DFT results

## orthorhombic Ag₄HfMg in No. 65, under 6 GPa
HSE03 results
density of states within about 0.2 eV of the Fermi energy: 0.334 states/eV per atom

## orthorhombic W₂TaHfSi₂ in No. 42
r2SCAN+SOC results
density of states within about 0.2 eV of the Fermi energy: 0.661 states/eV per atom

## trigonal SnGe₂ in No. 164, (0001) biaxial strain, ε = -1%
HSE06 results
mean atomic volume: 26.4 A^3/atom

## orthorhombic Bi₂Mn in No. 58, lattice fixed to that of MnSb₂
optB86b-vdW results
density of states within about 0.2 eV of the Fermi energy: 0.500 states/eV per atom
DOS spin polarization near E_F: -51.63 %
max. atomic spin moment m_s: 1.053 Bohr magnetons

## trigonal Al₂TiHf₃C₂ in No. 156
r2SCAN+SOC results
mean atomic volume: 15.9 A^3/atom

## tetragonal NiFe₂Nb in No. 123, under 2.5 GPa
LDA (VWN) results
density of states within about 0.2 eV of the Fermi energy: 0.923 states/eV per atom
mean carrier speed at the Fermi energy: 2.914 10⁵ m/s
DOS spin polarization near E_F: -37.15 %
max. atomic spin moment m_s: 1.430 Bohr magnetons

## fluorite-type LaH₂, (110) biaxial strain, ε = +1%
HISS results
mean atomic volume: 15.3 A^3/atom
expt.: unstrained LaH2 (Fm-3m): volume = 15.17 Å³/atom (diffraction)

## In2PBi in I-42d
HSE06 results
computed bandgap energy: 0.00 eV

## Pb2CdS2Se in Cm, +2% biaxial strain in the (001) plane
PBEsol results
remark: doubtful
total (electronic + ionic) dielectric constant: 55.0

## orthorhombic Ru₃W₅ in No. 65
PBEsol+DMFT results
largest paramagnetic-state d-shell local moment at long times: 0.121 Bohr magnetons
largest instantaneous d-electron local moment: 1.536 Bohr magnetons
quasiparticle mass enhancement 1/Z: 1.081

## CsBiN in C2/m
PBEsol results
density of states within about 0.4 eV of the Fermi energy: 0.623 states/eV per atom

## tetragonal Ag₃Pd in No. 139
r2SCAN results
(ρλ)_ab: 10.84 10⁻¹⁶ Ω m²
ρλ along the c-axis: 9.870 10⁻¹⁶ Ω m²